| Formula | Symmetry | Case | Functional | Result | observed |
|---|---|---|---|---|---|
| HfTi₂TaN₄ | P3̄m1 | - | anisotropic Eliashberg theory in r²SCAN | anisotropic Migdal–Eliashberg critical temperature T_c calculated with r²SCAN 3.9 K | - |
| Sc₄SbSeBr₄ | P3m1 | - | r²SCAN | minimum plasma energy over polarizations 0.02 eV; E_p,mid/E_p,max of the three principal plasma energies 1; α_sol (flat surface) 66 %; luminous transmittance in daylight (200 nm film) 4 %; LSPR quality factor −ε′/ε″ (λ = 555 nm) 0.00; optical reflectivity at a wavelength of 555 nm 14 % | - |
| PdPtS₂ | Pmmm | temperature: 300 | Boltzmann equation in PET-MAD, on a structure that the potential relaxed and DFT didn't | κ_C/(κ_P + κ_C) at 300 K (phonon BTE, ML potential) 0.07 %; proportion of heat-carrying phonon scattering due to 4-phonon interactions at 300 K (Peierls-Boltzmann equation, machine-learning force field) 8.1 %; cutoff MFP giving half of the total lattice thermal conductivity at 300 K by the BTE with a machine-learned force field 129.8 nm; 300 K lattice thermal conductivity (LTC) along a from the Peierls–Boltzmann equation using a machine-learned potential 38.91 W m⁻¹ K⁻¹; κ_L along b at 300 K (BTE, MLIP) 54.23 W m⁻¹ K⁻¹; MLIP-based BTE lattice thermal conductivity along c at 300 K 35.28 W m⁻¹ K⁻¹ | - |
| CsRb₂Ag₂GaSeS₃ | P2₁/c | - | r²SCAN+rVV10 | magnetic moment 0.00 Bohr magnetons per atom | - |
| GaWN₃ | Cc | - | r²SCANh | formation energy -0.30 eV/atom | - |
| InGa3N4 | P-43m | temperature: 300 | Boltzmann equation in the hybrid HSE06 | Tr(κ_ph)/3 at 300 K at the HSE06 level 96.0 W m⁻¹ K⁻¹; lattice thermal conductivity along the least conductive direction at 300 K (BTE, HSE06) 95.98 W m⁻¹ K⁻¹; ratio of maximum to minimum directional lattice thermal conductivity at 300 K from the Boltzmann transport equation with HSE06 1.00; HSE06-BTE average phonon linewidth normalized by frequency at 300 K 0.20 %; relative coherence contribution to the lattice thermal conductivity at 300 K (BTE, HSE06) 1.00 % | In0.25Ga0.75N (alloy, P63mc): thermal conductivity = 2.8 W/(m K) (film, 608 nm, 295 K, time-domain thermoreflectance) |
| HoScB₄ | P6/mmm | - | r²SCAN | r2SCAN electron-phonon resistivity at 300 K in the lowest-resistivity direction 11.64 μΩ cm; maximum-to-minimum directional resistivity ratio from the r²SCAN functional 1.07; r2SCAN electron-phonon resistivity at 77 K in the Ziman approximation 0.83 μΩ cm; phonon-limited temperature coefficient of resistivity α (300 K) 0.503 % per K; Drude relaxation time at 300 K (r2SCAN) 14.2 fs; intraband plasma energy at the r2SCAN level 5.38 eV | - |
| AlB2-type hafnium diboride | P6/mmm | - | r²SCAN | shear modulus of elasticity 252 GPa; elastic modulus (E) 570 GPa | shear modulus = 223 GPa (ceramic), Young's modulus = 500 GPa (298 K) |
| sodium niobium oxide (NaNbO₃) | P3̄1c | - | r²SCANh, of the electrons alone, at long wavelengths | birefringence Δn 0.377; index of refraction (n) 1.925 | - |
| LaNiSi | I4₁md | - | r²SCAN | compression modulus 97 GPa | - |
| PdIn | Pm3̄m | - | r²SCAN | mass per unit volume 10.53 g cm⁻³; E_hull (compound itself excluded from the hull) 6 meV/atom; E_coh per atom 3.82 eV/atom; total DOS at the Fermi energy 0.31 per eV per atom | - |
| Zr₃WN₆ | Cmc2₁ | - | Boltzmann equation in r²SCAN | relative coherence contribution to the lattice thermal conductivity at 300 K (r2SCAN) 6.00 %; max-to-min anisotropy ratio of the phonon thermal conductivity at 300 K from r²SCAN BTE calculations 1.67; 300 K lattice thermal conductivity (LTC) in the lowest-κ direction from r2SCAN Boltzmann transport calculations 4.63 W m⁻¹ K⁻¹; mean phonon Γ/ω (r2SCAN, 300 K) 1.7 %; orientation-averaged phonon thermal conductivity at 300 K from r²SCAN Boltzmann transport calculations 6.48 W m⁻¹ K⁻¹ | - |